Computed values

Cu3Al (Pmmn)
functional: r2SCAN meta-GGA
E_f: -0.20 eV/atom
experiment: Cu3Al (phase not stated): formation enthalpy = -16.8 kcal/mol (298 K)

KWN₂ (I4̄2d, #122)
functional: r2SCAN+rVV10
total magnetic moment per atom: 0.00 μB per atom

yttrium disulfide (YS₂) (C2/m, #12)
functional: r2SCAN meta-GGA
electronic dielectric permittivity ε_el (r2SCAN meta-GGA): 6.21

BiGaO₃ (R3c, #161)
functional: r2SCAN+rVV10
density: 9.05 g cm⁻³
E_hull (compound itself excluded from the hull): 27 meV per atom
energy of cohesion: 4.52 eV/atom

orthorhombic lithium manganese(III) oxide
functional: HSE06 hybrid DFT
mean atomic volume: 9.2 Å³ per atom
experiment: volume = 9.26 Å³/atom (diffraction)

Zr₃Tc₂Al (P3̄m1, #164)
functional: r2SCAN meta-GGA
E_f: -0.49 eV/atom

(221) TaGe surface (P2₁3, #198)
functional: GGA-PBEsol
E_surf: 2.26 J/m2

Zr4Sb3 (I-43d)
functional: r2SCAN+rVV10
mean atomic volume: 22.8 Å³ per atom

V2O(PO4) (I41/amd)
functional: r2SCAN meta-GGA
bulk modulus: 178 GPa

Sr₈As₅I (I4̄, #82)
functional: r2SCAN+rVV10
E_f: -1.47 eV/atom

LiCaAs (Pnma)
functional: r2SCAN+rVV10
elongation of the equilibrium morphology: 1.01
Wulff shape flatness: 1.02
percentage area of the main crystallographic form in the equilibrium habit: 23 %
⟨γ⟩_Wulff: 0.973 J/m2
formation energy of a 5 nm nanoparticle: -1.085 eV/atom
sphericity (Wulff construction): 0.96

minrecordite (CaZn(CO₃)₂)
functional: HSE06 hybrid DFT
calculated E_gap: 6.13 eV

VMo₁₂Si₂₃ (P1, #1)
functional: r2SCAN meta-GGA
shear modulus: 150 GPa
Young's modulus (Y): 367 GPa

Zr₂Se (P6₃/mmc, #194)
functional: r2SCAN meta-GGA
mean atomic volume: 21.9 Å³ per atom
experiment: Zr2Se (Pnnm): volume = 19.91 Å³/atom (diffraction)

InTa₂Se₄ (Imm2, #44)
functional: r2SCAN+rVV10
total magnetic moment per atom: 0.00 μB per atom

Sc5Sn4 (Pnma)
functional: r2SCAN meta-GGA
mean formation energy of a set of vacancies: 1.51 eV

BaAc₈Ir₄ (C2/m, #12)
functional: r2SCAN meta-GGA
total magnetic moment per atom: 0.00 μB per atom

Ca₄Ag₃Zn (Pmm2, #25)
functional: r2SCAN+rVV10
total magnetic moment per atom: 0.00 μB per atom

(311̄) HfNbC₂ surface (C2/m, #12)
functional: RPBE
adsorption energy of intact CO (RPBE): -0.49 eV

Ti5N2 (C2/c)
functional: GGA-PBEsol
shear modulus: 97 GPa
Young's modulus (Y): 247 GPa

Sr2Pd2In (C2/c)
functional: r2SCAN meta-GGA
E_f: -0.71 eV/atom

BaPb2Bi2 (R-3m)
functional: r2SCAN+rVV10
elongation of the equilibrium morphology: 1
Wulff shape flatness: 1.65
percentage area of the main crystallographic form in the equilibrium habit: 37 %
⟨γ⟩_Wulff: 0.40 J/m2
formation energy of a 5 nm nanoparticle: -0.357 eV/atom
sphericity (Wulff construction): 0.84

CsCd₂Cl₅ (Cmcm, #63)
functional: HSE06 hybrid DFT
calculated smallest valence-to-conduction band separation at the same k-point: 4.37 eV

Cr2Ta2O11 (R-3m)
functional: r2SCAN+U+rVV10
E_exfol: 23.8 meV/Å²

lanthanum yttrium sulfide (LaYS₃) (P2₁/m, #11)
functional: HSE06 hybrid DFT
calculated E_gap: 1.54 eV
experiment: band gap = 2.0 eV (at an unstated temperature)

Mn₂FeSi (F4̄3m, #216)
functional: r2SCAN meta-GGA
largest atom-resolved magnetic moment: 2.96 μ_B
μ_0M: 0.52 T
Fermi-level spin polarization magnitude: 100 %

Sc3VN4 (Cmmm)
functional: r2SCAN meta-GGA
total magnetic moment per atom: 0.00 μB per atom

Bi2NiO6 (P42/mnm)
functional: HSEsol
mean atomic volume: 12.1 Å³ per atom

(010) SrCa₂Ti₂O₇ surface (Cmc2₁, #36)
functional: r2SCAN meta-GGA
remark: perhaps lowered by a distortion
E_surf: 1.05 J/m2

(011) Cu₆AlO₈ surface (Immm, #71), slab: large
functional: learned potential, on a structure that it relaxed and DFT didn't
H adsorption energy from a machine-learned potential (geometry optimized with that potential, not DFT): -2.20 eV
CH₃ adsorption energy E_ads by machine-learned force field (MLFF-optimised geometry, not re-optimised with DFT): -0.94 eV
machine-learning force field (MLFF) ΔE_ads(H) − ΔE_ads(CH₃) after MLFF relaxation with no DFT refinement: -1.27 eV

ScAsO3 (R3m), (01-11) surface
functional: r2SCAN meta-GGA
E_surf: 0.94 J/m2

olivine-type cadmium orthogermanate
functional: DD-RSH-CAM with spin-orbit coupling
calculated E_gap: 4.28 eV
experiment: band gap = 3.15 eV (indirect)